Simulation summary

orthorhombic GeS2, Sb substitutional on Ge, 16b site (0.12, 0.11, 0.27) by r²SCAN+rVV10 with HSE06 band edges → (0/+1) CTL above the VBM 1.70 eV, (0/+1) CTL below the CBM 1.83 eV, (−1/0) CTL above the VBM 2.08 eV, (−1/0) CTL below the CBM 1.45 eV
Y3Ni2In3(11-21) surface in P-62m, top layer In, then Y by DFT (r2SCAN) → vacuum work function 3.78 eV
Sb2S3 in C2/m, Al on Sb's site, site 4i at 0.25 0 0.68 by r²SCAN+rVV10 with HSE06 band edges (remark: further charges may be stable) → ZPL (e⁻ capture at q = -1) 1.06 eV, lattice relaxation energy for electron capture by the -1 charge state 1.00 eV, average vibrational quantum for electron capture by a centre of charge -1 16 meV, lower limit of the Huang-Rhys parameter for electron capture at q = -1 60.8, classical barrier for nonradiative electron capture in the -1 charge state 0.00 eV
SbTe2Se6 in C2/m by r²SCAN+rVV10 → computed E_gap with SO coupling 0.00 eV
NdCoC2(110) surface in Cc, top layer a half layer of Nd, then Nd and C by DFT (r2SCAN) → vacuum work function 2.69 eV
SrBiSe2F in P4/nmm by hybrid DFT (HSE06) → computed band gap of the monolayer 1.06 eV
Sr2YNbO6 in P21/c by DFT (r2SCAN) → average volume per atom 14.1 Å³ per atom; vs lab value: volume = 14.05 Å³/atom (293 K, diffraction)
BaSiN2 in Cmce, Ba vacancy by r²SCAN with HSE06 band edges (remark: further charges may be stable) → (−2/−1) CTL above the VBM 0.70 eV, (−2/−1) CTL below the CBM 3.42 eV